Computed values

NbScPb2O6 [No. 205] by DFT (r2SCAN) -> magnetic moment 0.00 μB/atom
NbTiB4 [No. 71] by phonons alone in r2SCAN, at 300 K -> r2SCAN electron mean free path at 300 K 16.2 nm
Zn3Bi2O6 [No. 217], gap: G0W0 by the Bethe-Salpeter equation (on r2SCAN's bands, from G0W0's gap) -> calculated first bright exciton energy (based on the G0W0 gap) 4.11 eV
Co4Mn3Hf [No. 123] by phonons alone in PBEsol, with the spins held in order, at 300 K -> ρ_ph(300 K) 14.46 μΩ·cm, phonon-limited electron MFP at 300 K 25.3 nm
Al2MgSiP4 [No. 82], temperature: 300 by DFT (r2SCAN) -> r2SCAN BTE lattice thermal conductivity along c at 300 K 40.24 W/m-K
Te5Se [No. 15] by DFT (r2SCAN) -> ΔE_f 0.03 eV/atom
InYS2 [No. 166], temperature: 600, bands: hse06, carriers: holes, doping: 19 by AMSET without the carriers' screening of phonons (r2SCAN's bands fitted to HSE06's, with spin-orbit coupling) -> p-type Seebeck coefficient S (10¹⁹ cm⁻³, 600 K, AMSET) 256 μV K⁻¹, (S²σ)_max for hole doping (AMSET, T = 600 K) 2.7 μW/(cm K²), maximum p-type power factor along the best axis at 600 K from AMSET 4.7 μW/(cm K²), thermoelectric power factor (PF) anisotropy ratio, best/worst axis, with hole doping optimized for the best axis (AMSET, T = 600 K) 2.9, peak p-type ZT at 600 K with an assumed lattice thermal conductivity 0.14
Ga2Pt2Mg [No. 164] by r2SCAN+rVV10 -> ΔE_f -0.72 eV/atom
Pb4Se3S [No. 221] by hybrid DFT (HSE06) -> calculated minimum vertical gap between the valence and conduction bands 0.57 eV
TlI-type SnS by HSE06+D3 -> volume per atom 22.6 Å³ per atom; vs observed: SnS (Pnma): volume 24.31 Å³/atom (diffraction)
TaHfO3N(010) surface [No. 38] by DFT (r2SCAN) -> ionisation energy 7.26 eV
Ba2OSe [No. 62] by Meep, on r2SCAN+rVV10 with the gap of HSE06 -> wire-grid PER at 193 nm 44.9 dB, pass-axis transmittance of the wire grid at 193 nm 28 %
Nb2PbO6(011) surface [No. 38] by r2SCAN+rVV10 -> surface formation energy 0.87 J/m^2
Ga7N6 [No. 160] by DFT (r2SCAN) -> K_0 174 GPa
FePt2Zn [P4/mmm] by DFT (r2SCAN) -> magnetic moment 0.93 μB/atom
Sn3PtSe4S4 [No. 164], temperature: 300 by r2SCAN+rVV10 -> lattice thermal conductivity along the most conductive direction at 300 K (dispersion-corrected r2SCAN) 18.5 W/m-K, isotropic average of the lattice thermal conductivity tensor at 300 K without isotopic disorder (phonon Boltzmann equation, r2SCAN meta-GGA) 13.04 W/m-K, Γ_4ph/Γ_total of heat-carrying phonons at 300 K (r2SCAN, BTE) 4.3 %, phonon MFP at 50% of cumulative κ_L at 300 K from the Boltzmann transport equation with r2SCAN 72.2 nm, lattice thermal conductivity along the a axis at 300 K from the Boltzmann transport equation with r2SCAN 18.54 W/m-K, lattice thermal conductivity along the b axis at 300 K (BTE, r2SCAN) 18.54 W/m-K
SnP2Se3S3 [R3] by DD-r2SCANH with spin-orbit coupling -> offset of the lowest direct gap above the band gap computed with DD-r²SCANH 0.06 eV
SnMnCu2O4(100) surface [No. 10] by r2SCAN+U (remark: may be polar) -> surface formation energy 0.94 J/m^2
pyrite-type ZnS2, temperature: 300 by Boltzmann equation in the hybrid HSE06 -> direction-averaged lattice thermal conductivity κ_lat at 300 K from the HSE06 phonon BTE 2.86 W/m-K, κ_L along the lowest-κ_L direction (HSE06, 300 K) 2.90 W/m-K, κ_L,max/κ_L,min at 300 K (HSE06, BTE) 1.00, average phonon linewidth-to-frequency ratio at 300 K from the Boltzmann transport equation with HSE06 5.70 %, wave-like tunneling fraction of κ_L at 300 K from the Boltzmann transport equation with HSE06 9.00 %
In2PtMo3Nb6(213) surface [No. 131] by DFT (r2SCAN) -> work function Φ 4.13 eV
Rh3AlCo2S8 [No. 212] by hybrid DFT (HSE06) -> calculated band gap 1.65 eV
GaFe2As2 [No. 6], double counting: fixed, bands: r2scan, kelvin: 600, wavelength: 5000 by r2SCAN+DMFT at 600 K with no U on the anions and a fixed double counting -> band gap in the paramagnetic state (DMFT optics) 0.0 eV, DMFT reflectance at 5000 nm 79 %, absorption coefficient at a wavelength of 5000 nm from dynamical mean-field theory 21.5 per μm, ratio of DMFT to DFT optical spectral weight up to 0.5 eV 86 %, share of incident solar energy absorbed by a flat surface in DMFT 44 %, visible light transmittance of a 10 nm metal film (DMFT) 30 %
BiTcNbLi [No. 216] by r2SCANh -> ΔE_f -0.12 eV/atom
VPtO4 [No. 12] by r2SCAN+U -> G-modulus 50 GPa, Young's modulus (Y) 133 GPa
AlAsO4 [No. 63] by Boltzmann equation in r2SCAN -> proportion of κ_L due to wave-like phonon tunnelling at 300 K (Boltzmann equation, r2SCAN) 2.00 %, κ_L anisotropy (max/min) at 300 K from the r²SCAN phonon BTE 1.62, worst-direction phonon thermal conductivity k_ph at 300 K (Boltzmann transport, r2SCAN) 13.56 W/m-K, average phonon broadening relative to mode frequency at 300 K from the BTE with the r2SCAN functional 1.20 %, directionally averaged lattice thermal conductivity κ_L at 300 K from the r2SCAN phonon BTE 18.21 W/m-K, mean phonon thermal conductivity κ_ph at 300 K and 20 nm grain size calculated with the r2SCAN functional 7.1 W/m-K
RhAgSe2 [No. 160] by r2SCAN+rVV10 -> volume per atom 20.5 Å³ per atom
SnNaN [No. 186] by r2SCAN+rVV10 -> hydrostatic piezoelectric coefficient d_h 3.8 pC/N, lowest eigenvalue of the piezoelectric strain tensor d_3jk (field along polar axis 3) 0.4 pC/N, max. piezoelectric shear coefficient d_shear 101.1 pC/N, highest piezoelectric coupling k² for thickness-shear vibration 32.0 %
zinc blende BP, temperature: 300 by r2SCAN+rVV10 -> lattice thermal conductivity along the most conductive direction at 300 K (BTE, r2SCAN) 481.61 W/m-K, isotropic average of the lattice thermal conductivity tensor at 300 K without isotopic disorder (phonon Boltzmann equation, r2SCAN meta-GGA) 537.44 W/m-K, Γ_4ph/Γ_total of heat-carrying phonons at 300 K (r2SCAN, BTE) 2.0 %, phonon MFP at 50% of cumulative κ_L at 300 K from the Boltzmann transport equation with r2SCAN 627.9 nm, lattice thermal conductivity along the a axis at 300 K from the Boltzmann transport equation with r2SCAN 481.61 W/m-K, lattice thermal conductivity along the b axis at 300 K (BTE, r2SCAN) 481.61 W/m-K; vs observed: thermal conductivity 490 W/(m K) (295 K, time-domain thermoreflectance)
GeSiBr [No. 194] by DFT (r2SCAN) -> ΔE_f -0.33 eV/atom
Zn2SnSi2As2Se [P-4m2] by hybrid DFT (HSE06) -> calculated minimum vertical gap between the valence and conduction bands 0.08 eV
Hg [Im-3m], (310) surface by DFT (r2SCAN) -> work function Φ 4.27 eV; vs observed: Hg (solid, R-3m): work function 4.49 eV
InAuO2 [No. 166] by DFT (r2SCAN) -> K_0 140 GPa